Q: What does mTASK give for monoclinic CdSbO2I (space group P2_1/m)?
A: The mean electron mass is 0.47 electron masses.

Task: estimate the HLE17 result for rhombohedral CaPbSe2 (space group R-3m).
Answer: mean electron mass 0.29 electron masses

Task: estimate the TPSS result for tetragonal Sr3PbS4 (space group P4/mmm).
Answer: calculated band gap 1.51 eV

Task: estimate the r2SCAN meta-GGA result for hexagonal Ti2Se (space group P6_3/mmc) (ε_biax = -3.6% in the (0001) plane, all other strains zero) (remark: without LO-TO splitting).
Answer: top optical phonon 360 cm⁻¹

Task: estimate the BEEF-vdW result for NiAs-type AlAs (space group P63/mmc) (+1% uniaxial strain along [0001]) (remark: without LO-TO splitting).
Answer: top optical phonon 376 cm⁻¹
When unstrained AlAs (zinc blende, F-43m) is measured, the highest zone-centre phonon is 363 cm⁻¹ (Raman).

Q: What does PBEsol+D3 give for monoclinic Li2CaCd2Te4 (space group C2/m) (remark: doubtful: it includes the strain energy of another functional's geometry)?
A: The energy of formation is -0.75 eV per atom.

Task: estimate the DFT (PBEsol) result for CsBaSb (space group P4/nmm).
Answer: lowest optical phonon at the zone centre (negative if imaginary) 23.47 cm⁻¹

Task: estimate the DFT-LDA result for tetragonal Sc8In (space group I4/mmm).
Answer: calculated band gap 0.00 eV